Calculated properties

Mo2WTa2 (space group Fmmm), +1.6% uniaxial strain along [001] | PET-OMAD-S (machine-learned potential) | mean atomic volume: 16 Å³/atom
GeSiO4 (space group Cmmm), +1.6% biaxial strain in the (001) plane | rigid-ion Morse (force field) | min. optical phonon freq. at Γ (imag. as negative): 209.0 cm-1
Hg3Sb2 (space group Pn-3m), on the lattice of Cd3Sb2 | GGA-PBE (remark: doubtful) | mean density of states in a window of roughly ±0.2 eV centred on EF: 0.435 states/eV per atom
Ru3Sr2BaO9 (space group P4/mmm), -1% uniaxial strain along [100] | GGA-PBE | calculated electronic band gap: 0.0 eV
BiSrO2I (space group Cmcm), +1% biaxial strain in the (010) plane | GGA-PBEsol | a-axis lattice constant: 5.917 Å | cell length b: 13.26 Å | c: 5.800 Å | mass per unit volume: 6.647 g/cm3 | average nearest-neighbor distance: 2.539 Å | minimum first-shell distance around I: 3.523 Å [expt.: BiSrO2I (Cmcm): a = 5.872, b = 13.534, c = 5.736 Å (diffraction, on the paper's own axes)]
CaBe2As2 (space group P-3m1), -2% uniaxial strain along [0001] | r²SCAN | mean atomic volume: 17 Å³/atom
SnGeSi2O8 (space group Pm), -0.75% biaxial strain in the (001) plane | r2SCAN+D3(BJ)-ATM | me*: 0.38 m_0
rubidium silver bismuth chloride (Rb2AgBiCl6) (space group Fm-3m) | LDA (VWN) | directionally averaged hole effective mass (harmonic mean): 0.405 m_0
Ag2GaVTe4 (space group I-4), +3% uniaxial strain along [001], other dimensions held | LDA | magnetization M: 0.2 μB per atom
TiZrHfN3 (space group P3m1) | SevenNet-l3i5 (machine-learned potential) | compression modulus: 255 GPa
Co2CS (space group Pmn21) | PET-OMat-S (machine-learned potential) | min. optical phonon freq. at Γ (imag. as negative): 121.0 cm-1
antimony (Sb) (space group Cmce) | PBE+D3(BJ) | mass per unit volume: 6.808 g/cm3 | average nearest-neighbor distance: 2.877 Å | a-axis lattice constant: 4.324 Å | cell length b: 11.98 Å | c: 4.586 Å | mean distance between the antimony site and the 3 closest atoms: 2.903 Å [expt.: Sb (Cmce): a = 4.3, c = 4.7 Å (film, 2.1 nm, LEED, on the paper's own axes); Sb (R-3m): density = 6.69 g/cm³ (300 K)]
ZnCdPF (space group P-6m2) | LDA | formation enthalpy: -0.9 eV/atom
Al3In2NP4 (space group Cm), +1% biaxial strain in the (010) plane | GGA-PBEsol | maximum distance from N to its first-shell neighbors: 2.224 Å | out-of-plane strain normal to (010): -0.638 %
rock-salt calcium selenide, -0.75% uniaxial strain along [110] | PET-OMat-S+D3(BJ) (machine-learned potential) | mean atomic volume: 25 Å³/atom
Fe3AlO6 (space group R3) | GGA-PBE | a-axis lattice constant: 4.975 Å | c: 13.71 Å | mass per unit volume: 4.924 g/cm3 | average nearest-neighbor distance: 1.913 Å | minimum first-shell distance around Al: 1.886 Å | maximum distance from Al to its first-shell neighbors: 1.981 Å